Calculated properties

RbCdBr3 (Pm-3m) | r2SCAN+rVV10 | volume 32.6 Å³/atom
KNaFeO(PO4) (P21/m) | r²SCAN | net moment 0.00 μB/atom
monoclinic Ni6O7 (C2/m) | r2SCAN+U | largest atomic moment 1.65 μB | magnetisation 0.00 T | size of the spin polarisation at Fermi level 0.0 % | lead of parallel spins over the best other order -51.1 meV per magnetic atom
Rb4Mn3Cl12 (Im-3m) | r2SCAN+U | volume 26.8 Å³/atom
RuNF2 (C2221) | r²SCAN | net moment 0.00 μB/atom
tetragonal EuCo2Os2B4 (P-4) | PBE | density 10.90 g/cm³ | energy above competing phases -4 meV/atom | cohesive energy 6.35 eV/atom | states at Fermi level 0.48 per eV per atom
tetragonal Mg2CoH5 (P4/nmm) | PBE | shear modulus 54 GPa | Young's modulus 130 GPa
triclinic Rb2Tl2In (P1) | r2SCAN+rVV10 | energy of formation -0.18 eV/atom
tetragonal CrVO4 (P43) | r2SCAN+U | volume 10.0 Å³/atom; vs lab value: CrVO4 (Cmcm): volume 11.38 Å³/atom (diffraction)
PbI2 (P42/mnm) | HSE06 | calculated band gap 2.55 eV; vs lab value: PbI2 (P-3m1): band gap 2.6 eV (300 K)
BaAlBO4 (I-4) | r²SCAN | density 4.19 g/cm³ | cohesive energy 6.28 eV/atom
Li3(BF4)F2 (C2) | HSE06 | volume 12.0 Å³/atom
rhombohedral Fe2(NH3)2Se3 (R32) | r²SCAN | density 2.90 g/cm³ | cohesive energy 3.47 eV/atom
tetragonal CuMnBr4 (I-4) | r2SCAN+U+rVV10 | largest atomic moment 4.43 μB | magnetisation 0.27 T | lead of parallel spins over the best other order 17 meV per magnetic atom
BaZnSiO4 (P63) | PBE | energy of formation -2.53 eV/atom
orthorhombic Sc4B3C4 (Cmmm) | r²SCAN | bulk modulus 153 GPa
tetragonal K2Mn3FeAs4 (P42/mcm) | r²SCAN | energy of formation -0.56 eV/atom
hexagonal NiSn (P63/mmc) | r²SCAN | density 8.67 g/cm³ | energy above competing phases -19 meV/atom | cohesive energy 4.17 eV/atom | states at Fermi level 0.48 per eV per atom
orthorhombic SrNi (Cmcm) | r²SCAN | volume 25.8 Å³/atom
orthorhombic Ba2Cu4Th3S10 (Fmm2) | r²SCAN | volume 21.8 Å³/atom
tetragonal Mn2VF6 (P42/mnm) | PBE | volume 13.2 Å³/atom
cubic CsAg3TiS4 (P-43m) | an optimally tuned hybrid (PBE-based, with a spin-orbit correction) | calculated excess of the least direct gap over the band gap, by the optimally tuned hybrid 0.81 eV
cubic HfRu3B (Pm-3m) | r²SCAN | calculated band gap 0.00 eV
trigonal ThZrN2Se (P3m1) | r²SCAN | volume 17.9 Å³/atom